Simulation summary

| formula | space group | functional | result | experiment |
|---|---|---|---|---|
| YLiSiO4 | No. 60 | HSE06 | atomic volume 10 A^3/atom | - |
| α-PtO2 | P-3m1 | r2SCAN+D4 | theoretical band gap Eg 1.7 eV | PtO2 (P-3m1): band gap 1.8 eV (nanostructure, quoted from Jin et al.) |
| InBaSiF | No. 129 | HSE06 | net magnetic moment μ 0.0 μB/atom | - |
| Ga2Pt3Zr2 | No. 194 | PBE | net magnetic moment μ 0.0 μB/atom | - |